Simulation summary

compound; space group; system; functional; remark; result; experiment
trigonal NbHfCN; #156; -; rev-vdW-DF2; -; volume per atom 11 Å³/atom; -
monoclinic Cs2Ge2Cl3Br3; #8; -; PET-OMAD-S (machine-learned potential); without LO-TO splitting; highest Γ-point phonon frequency 241 cm^-1; -
monoclinic ordered Ta0.4Nb0.6As; #12; -; DFT-r2SCAN; -; "length of lattice vector a 12.61 Å; unit-cell edge length b 3.428 Å; unit-cell parameter c 9.404 Å; ρ_calc 8.958 g/cm³; average nearest-neighbor distance 2.596 Å; conventional-cell β 112.2 °"; -
trigonal Sn2C3Si3; #156; -; MACE-MPA-0 (machine-learned potential); without LO-TO splitting; highest Γ-point phonon frequency 769 cm^-1; -
rhombohedral ordered Sc0.5Ga0.5N; #166; -; HSE03; -; calculated lowest direct band-gap energy E_dir 3.735 eV; -
trigonal ordered W0.5Mo0.5Te2; #164; (0001)-plane biaxial strain: +0.8%; rev-vdW-DF2; -; "directionally averaged hole effective mass (harmonic mean) 1.458 mₑ; energy relative to the unstrained structure 1.451 meV per atom; mean in-plane stress (negative in compression) 1.184 GPa"; -
wurtzite GaAs; #186; -2.4% axial strain in the [1-100] direction; HSE06@PBE; -; calculated bandgap 1.0 eV; unstrained GaAs (phase not stated): band gap 1.42 eV (298 K, direct, intrinsic)
Heusler AlFe2V; -; -4.5% axial strain in the [001] direction; DFT-PBEsol; -; lowest optical-branch frequency at the BZ center (negative for an imaginary mode) 236.3 cm^-1; -
zincblende CdTe; #216; +3.6% axial strain in the [001] direction; B3LYP+D3(BJ); -; calculated bandgap 1.8 eV; unstrained CdTe (zincblende, F-43m): band gap 1.49 eV (298 K, direct)
rhombohedral AlH3; #167; (10-10)-plane biaxial strain: -1.5%; GW (G0W0 from PBE); -; calculated bandgap 4.7 eV; unstrained AlH3 (R-3c): optical gap 3.72 eV (powder, UV-vis diffuse reflectance absorption edge)
ScGaAl2N4; Cm; +2.4% biaxial strain in the (010) plane; DFT-PBE; -; "energy relative to the unstrained structure 13.60 meV per atom; mean in-plane stress (negative in compression) 7.671 GPa"; -
trigonal Al3P2As; #156; (0001)-plane biaxial strain: -3.6%; DFT-PBEsol; -; static dielectric constant κ 11; -
rhombohedral ordered PbS0.5Se0.5; #166; -; MACE-MPA-0 (machine-learned potential); -; volume per atom 29 Å³/atom; -
Si3GeO8; Pmmm; +1.5% uniaxial strain along [100]; PET-OMat-S (machine-learned potential); -; volume per atom 9 Å³/atom; -
orthorhombic CrLa3GeSi; #62; -; DFT-PBE; -; "length of lattice vector a 12.23 Å; unit-cell edge length b 4.429 Å; unit-cell parameter c 11.90 Å"; -
orthorhombic AlGa3N2As2; #35; -; SCAN; -; average DOS within approximately ±0.2 eV of the Fermi level 0.102 states/eV per atom; -
rhombohedral CrTiN2; #166; -; DFT-PBEsol; -; "average DOS within approximately ±0.4 eV of the Fermi level 0.405 states/eV per atom; spin polarisation near the Fermi level -6.46 %; maximum spin magnetic moment on a single atom 2.191 Bohr magnetons; energy relative to the P-3m1 ordering -38.39 meV per atom"; -
tetragonal RhW; #123; -; RPBE; -; bulk modulus B 287 GPa; -
orthorhombic WSnO5; #31; -; PBE0@PBE; -; calculated bandgap 3.3 eV; -
1T-HfSe2; #164; +3% equibiaxial strain in (0001), other strain components zero; MACE-MPA-0+D3(BJ) (machine-learned potential); -; "energy relative to the unstrained structure 16.09 meV per atom; mean in-plane stress (negative in compression) 3.381 GPa"; -
Pb2ScTaS6; Pmna; -; DFT-PBE; -; volume per atom 23 Å³/atom; -
monoclinic Al2InN3; #9; (001)-plane biaxial strain: -0.75%; DFT-PBE; -; directionally averaged hole effective mass (harmonic mean) 0.742 mₑ; -
TiTaN2; P3m1; -; rSCAN; -; "average DOS within approximately ±0.2 eV of the Fermi level 0.689 states/eV per atom; average band velocity magnitude at EF 2.783 10⁵ m/s"; -
monoclinic Lu2Si2O7; #12; -; SevenNet-l3i5 (machine-learned potential); -; "isotropic shear modulus μ (Hill approximation) 66.58 GPa; polycrystalline Young's modulus (Hill) 174.3 GPa; ν (Hill average) 0.309; isotropic aggregate VP 6.251 km/s; transverse sound velocity vt of the polycrystalline aggregate 3.288 km/s; Debye temperature from elastic constants 469.2 K"; Young's modulus 178 GPa